Computed values

[r2SCAN meta-GGA] AuCu3-type YSn3: volume = 25.9 Å^3/atom
[DFT (PBEsol)] Ti2RuAl (space group P4/mmm) (remark: without LO-TO splitting): highest phonon wavenumber at q = 0 (without LO–TO splitting) = 320 1/cm
[DFT-LDA] half-Heusler lithium zinc arsenide (space group F-43m), -3% biaxial strain in the (001) plane: strain energy = 13.05 meV/atom, mean in-plane normal stress in the tension-positive convention = -4.386 GPa
[r²SCAN+D3(BJ)-ATM] Mo3NbN4 (space group P4/mmm): formation energy per atom = -0.40 eV per atom
[DFT (PBEsol)] WVN2 (space group P-6m2): resistivity ρ at 300 K = 13.0 uOhm cm
[PET-MAD-S 1.6 (machine-learned potential)] GaBP2 (space group P3m1) (remark: doubtful): lattice thermal conductivity (κ_xx + κ_yy + κ_zz)/3 at 300 K = 61.25 W m-1 K-1, phonon thermal conductivity perpendicular to the c-axis at 300 K = 64.15 W m-1 K-1, κ_L,c(300 K) = 55.44 W m-1 K-1, orientation-averaged phonon thermal conductivity at 300 K for isotopically pure material = 65.95 W m-1 K-1
[DFT (PBEsol)] delafossite CuAlO2 (space group R-3m), +1% biaxial strain in the (0001) plane: volume = 10.1 Å^3/atom; vs experiment: unstrained CuAlO2 (R-3m): volume 10.04 Å³/atom (diffraction)
[r2SCAN meta-GGA] ordered W0.5Mo0.5Ge0.5Si0.5 (space group Pmm2): volume = 15.3 Å^3/atom
[PET-OMat-S (machine-learned potential)] rock-salt potassium fluoride, -1.5% biaxial strain in the (001) plane: volume = 19.5 Å^3/atom; vs experiment: unstrained KF (Fm-3m): volume 19.11 Å³/atom (diffraction)
[DFT (PBE)] wurtzite InN (space group P63mc), -1.5% biaxial strain in the (0001) plane: computed energy band gap = 0.00 eV; vs experiment: unstrained InN (wurtzite, P63mc): band gap 0.7 eV (298 K, approximate)
[r2SCAN meta-GGA] WSiC2 (space group P3m1), on the lattice of WAlC2: average nearest-neighbor distance ⟨d_NN⟩ = 1.964 Å, average of the 4 shortest interatomic distances from the Si site = 1.966 Å
[GW (G0W0 from PBE)] ordered Mg0.5Zn0.5O (space group P4/mmm): computed lowest direct bandgap = 4.593 eV; vs experiment: Mg0.5Zn0.5O (alloy, P63mc): band gap 4.5 eV (film)
[PET-MAD-S 1.6 (machine-learned potential)] RuAu (space group P-6m2): wavenumber of the lowest-lying optical phonon at the Brillouin zone centre (negative if imaginary) = 85.41 1/cm
[DFT (PBEsol)] HfPtSi (space group F-43m), -0.75% biaxial strain in the (111) plane: G_VRH = 71.30 GPa, modulus of elasticity (Hill average) = 189.1 GPa, strain energy = 2.260 meV/atom, mean in-plane normal stress in the tension-positive convention = -2.318 GPa, Hill-averaged Poisson ratio = 0.326
[DFT (PBE)] C15 LaRh2 (space group Fd-3m): formation energy per atom = -0.67 eV per atom
[DFT (PBEsol)] K2NaRhF6 (space group Fm-3m): ρ_calc = 3.635 g/cm^3, average nearest-neighbor distance ⟨d_NN⟩ = 2.191 Å, lattice constant a = 8.346 Å, average of the 6 shortest interatomic distances from the Rh site = 1.973 Å; vs experiment: density 3.57 g/cm³ (elpasolite, powder), a = 8.362 Å (powder, diffraction)
[vdW-DF-cx] HfSnTiN3 (space group I4mm): average DOS within approximately ±0.2 eV of the Fermi level = 0.353 states/eV per atom
[rSCAN] Ga2AlP2Sb (space group Cm), on the lattice of Ga2AlP2As: computed lowest direct bandgap = 0.929 eV
[HSE06@PBE] CaZn2P2 (space group P-3m1): computed lowest direct bandgap = 1.926 eV
[DFT (PBEsol)] VNbC (space group P3m1), on the lattice of TaNbC: average DOS within approximately ±0.2 eV of the Fermi level = 0.679 states/eV per atom, G_VRH = 62.64 GPa, modulus of elasticity (Hill average) = 160.8 GPa, C11 = 289.9 GPa, C12 = 69.40 GPa, C13 = 40.94 GPa
[DFT (PBEsol)] blue gold (AuIn2): average DOS within approximately ±0.2 eV of the Fermi level = 0.347 states/eV per atom, average band velocity magnitude at E_F = 11.40 10⁵ m/s, orientationally averaged unscreened plasma frequency = 7.396 eV, directionally averaged resistivity–mean free path product = 11.19 10⁻¹⁶ Ω m²
[PET-MAD-S 1.6 (machine-learned potential)] TiWMoC2 (space group R3m): wavenumber of the lowest-lying optical phonon at the Brillouin zone centre (negative if imaginary) = 92.18 1/cm
[GW (G0W0 from PBE)] Au2S (gold(I) sulfide) (space group Pn-3m): computed lowest direct bandgap = 2.571 eV
[DFT (PBE)] rock-salt rubidium fluoride, at 3 GPa (remark: doubtful): harmonic average of the effective mass of holes over crystal directions = 2.627 m0
[DFT (PBEsol)] MoCu (space group P4/mmm): volume = 13.3 Å^3/atom
[DFT (PBEsol)] RbLuTe2 (space group R-3m): wavenumber of the lowest-lying optical phonon at the Brillouin zone centre (negative if imaginary) = 62.73 1/cm, average electronic part of the relative permittivity = 6.944, lattice thermal conductivity (κ_xx + κ_yy + κ_zz)/3 at 300 K = 2.163 W m-1 K-1, phonon thermal conductivity perpendicular to the c-axis at 300 K = 2.428 W m-1 K-1, κ_L,c(300 K) = 1.632 W m-1 K-1, orientation-averaged phonon thermal conductivity at 300 K for isotopically pure material = 2.183 W m-1 K-1
[TPSS] YC6 (space group Pm-3m) (remark: without LO-TO splitting): highest phonon wavenumber at q = 0 (without LO–TO splitting) = 1492 1/cm
[DFT (PBE)] ordered Sc0.25In0.25Al0.5N (space group P4mm): harmonic average of the effective mass of holes over crystal directions = 0.559 m0
[DFT (PBEsol)] InAl2AsSb2 (space group I-4m2): wavenumber of the lowest-lying optical phonon at the Brillouin zone centre (negative if imaginary) = 44.81 1/cm, lattice thermal conductivity (κ_xx + κ_yy + κ_zz)/3 at 300 K = 10.42 W m-1 K-1, phonon thermal conductivity perpendicular to the c-axis at 300 K = 12.66 W m-1 K-1, orientation-averaged phonon thermal conductivity at 300 K for isotopically pure material = 10.49 W m-1 K-1
[DFT (PBE)] Ba4TeS3 (space group Pm-3m): formation energy per atom = -1.96 eV per atom
[PW91] MoTaC2 (space group P-3m1): average DOS within approximately ±0.2 eV of the Fermi level = 0.571 states/eV per atom, average band velocity magnitude at E_F = 3.896 10⁵ m/s
[DFT (PBEsol)] rock-salt TaC (space group Fm-3m): formation energy per atom = -0.67 eV per atom; vs experiment: formation enthalpy -143.1 kJ/mol, or -0.7416 eV/atom (cubic, 298 K)